DFT results

Formula, Space group, Case, Functional, Result, experiment
HfTi5N5, No. 8, -, r2SCAN meta-GGA, bulk modulus 241 GPa, -
CaRhSn2 (021) surface, No. 63, -, r2SCAN meta-GGA, work function Φ 3.49 eV, -
Sc2GeSe, No. 63, -, r2SCAN meta-GGA, ΔEf -1.39 eV/atom, -
ThAuSi, P-6m2, -, r2SCAN meta-GGA, "width of the photon-energy range with indefinite permittivity 0.00 eV; C*ab 3; CIELAB L* 73.2; a* (+ red, − green) -2; b* value 2; lowest principal plasma energy 3.32 eV", -
NaMn(CO3)2, No. 2, -, r2SCAN+U, maximum magnetic moment on an individual atom 3.43 μB; spontaneous magnetization 0.00 T; energy of the lowest non-ferromagnetic order relative to the ferromagnetic state -8 meV per magnetic atom, -
YHg, No. 221, -, r2SCAN meta-GGA, bulk modulus 74 GPa, -
ramsdellite titanium dioxide, -, -, BSE on r2SCAN, O K-edge linear dichroism 1.07 Mb; BSE depth of the lowest-energy O K-edge XAS peak below the CBM 0.7 eV, -
Ba4Nb3O10, No. 139, -, G0W0@r2SCAN, quasiparticle band narrowing at the Fermi energy (G₀W₀ on top of r²SCAN) 5 %; width of the occupied bands in r²SCAN-based single-shot GW 1.20 eV; quasiparticle residue ZF at the Fermi surface in G₀W₀ starting from r2SCAN 0.616, -
Co3Sn2S2, R-3m, -, r2SCAN meta-GGA, computed E_gap 0.00 eV, "band gap 0 eV (a metal, no gap)"
Cs2HgGeTe4, No. 121, -, "PBEsol, with HSE06's band energies", electron mobility weighted by the density-of-states effective mass to the power 3/2 19 cm2/V·s; electron mobility along [001] (tetragonal) or [0001] (trigonal or hexagonal) 92 cm2/V·s, -
lithium metavanadate (LiVO3), No. 148, -, r2SCAN meta-GGA, ΔEf -2.52 eV/atom, -
BiCrO4F, No. 14, -, r2SCAN+U, bulk modulus 64 GPa, -
Ca3Fe2Zr2SiO12, I41/acd, -, r2SCAN+U, modulus of rigidity (G) 65 GPa; Young's modulus 166 GPa, -
Sc4SbTe3, No. 65, -, DFT (PBEsol), mean atomic volume 24.5 Å^3/atom, -
cesium trifluoromethoxide (CsCOF3), No. 14, -, HSE06+D3, computed Eg^dir 8.03 eV; theoretical density 3.35 g/cm³; decomposition energy (negative if stable) -21 meV atom⁻¹, -
tetradymite-type Bi2Te2Se, No. 166, -, Boltzmann equation in r2SCAN+D4, "ratio of coherence conductivity κc to total lattice thermal conductivity κL at 300 K (BTE with the r2SCAN functional) 6.00 %; Tr(κL)/3 at 300 K from DFT (r2SCAN) and the Boltzmann transport equation 1.81 W/mK; ⟨Γ/ω⟩ (phonon BTE, r2SCAN, 300 K) 3.50 %; smallest eigenvalue of the κL tensor at 300 K (r2SCAN-BTE) 0.65 W/mK; ratio of κL in the most conductive direction to that in the least conductive at 300 K (Boltzmann transport, r²SCAN) 3.65", "thermal conductivity 1.3 W/(m K) (300 K, lattice part, n-type)"
orthorhombic yttrium orthoaluminate, -, -, r2SCAN0, static dielectric constant ε0 15.8, "static permittivity 16 (orthorhombic, at 1 MHz)"
Sb3SiSe6, R3, -, r2SCAN meta-GGA, "width of the photon-energy range with indefinite permittivity 0.00 eV; C*ab 3; CIELAB L* 72; a* (+ red, − green) 1; b* value -3; lowest principal plasma energy 1.88 eV", -
brownmillerite barium indate, -, -, r2SCAN meta-GGA, "lattice thermal conductivity along the most conductive direction at 300 K (BTE, r2SCAN) 2.94 W/mK", -
Mg3Ta2O8, I41/a, -, r2SCAN meta-GGA, theoretical density 6.35 g/cm³; decomposition energy (negative if stable) 61 meV atom⁻¹; E_coh 6.41 eV/atom, -
Fe2Co3Ge, P-3m1, compare: mixture, RPBE, V0 (RPBE) 12.06 Å^3/atom; RPBE formation energy -0.133 eV/atom; largest atomic magnetic moment calculated with the RPBE functional 2.95 μB, -
AgCuHgGeS4, No. 82, -, r2SCAN meta-GGA, total magnetic moment per atom 0.00 Bohr magnetons per atom, -
Sr2Ta5O9, No. 123, -, r2SCAN meta-GGA, modulus of rigidity (G) 120 GPa; Young's modulus 304 GPa, -
Ag2CdSnS4, No. 31, "temperature: 600, bands: hse06, doping: 19", "Boltzmann transport at a constant relaxation time (r2SCAN's bands fitted to HSE06's, with spin-orbit coupling)", "S (p = 10¹⁹ cm⁻³, T = 600 K, constant τ) 418 μV K⁻¹; transport effective mass at a hole density of 10¹⁹ cm⁻³ and 600 K 1.11 m_e; p-type complexity factor Nv*K* at 600 K and p = 10¹⁹ cm⁻³ 1.2; (S²σ)_max for hole doping (CRTA, τ = 10 fs, T = 600 K) 24.3 μW/(cm K²); p-type PF_max (best axis, 600 K, τ = 10 fs) 39.1 μW/(cm K²); p-type power factor anisotropy at 600 K (best-axis peak over worst-axis value at the same doping) 2.9", -